DFT results

Task: estimate the r²SCAN result for Mg$_2$MnPd$_6$ (P4$_2$/mnm, #136).
Answer: formation energy from the elements -0.52 eV atom⁻¹

Task: estimate the r2SCAN+rVV10 result for Lu2TiO5 (Cmcm).
Answer: formation energy from the elements -3.68 eV atom⁻¹

Q: What does r²SCAN give for Pd$_2$NbAl (P4/mmm, #123)?
A: The formation energy from the elements is -0.62 eV atom⁻¹.

Task: estimate the r²SCAN result for NiAs-type AuSn.
Answer: formation energy from the elements -0.13 eV atom⁻¹
Experiment gives AuSn (P63/mmc) a formation enthalpy of -30.5 kJ/mol (hexagonal, 298 K).

Q: What does r2SCAN+rVV10 give for Ca$_5$Au$_4$ (P2$_1$/c, #14)?
A: The formation energy from the elements is -0.76 eV atom⁻¹.

Task: estimate the r²SCAN result for ScZnIn (P-62m).
Answer: formation energy from the elements -0.41 eV atom⁻¹

Q: What does PBEsol give for A15 Nb3Sn (Pm-3n)?
A: The formation energy from the elements is -0.21 eV atom⁻¹.
In the lab, NbSn0.3333 (alloy, Pm-3n) shows a formation enthalpy of -21.59 kJ/mol (298 K, Knudsen effusion mass spectrometry at high temperature).

Task: estimate the r²SCAN result for mullite-type Bi$_2$Ga$_4$O$_9$.
Answer: formation energy from the elements -1.84 eV atom⁻¹